First-principles data

According to an optimally tuned hybrid with spin-orbit coupling, ZrSe3 (space group P21/m) has a calculated bandgap energy of 1.18 eV. Measurements on ZrSe3 (P21/m) find an optical gap of 1.25 eV (ZrSe3 type).
At the r2SCAN+rVV10 level, defect chalcopyrite HgIn2Te4 (space group I-4) shows a calculated bandgap energy of 0.96 eV. In experiments on it, the band gap is 0.86 eV.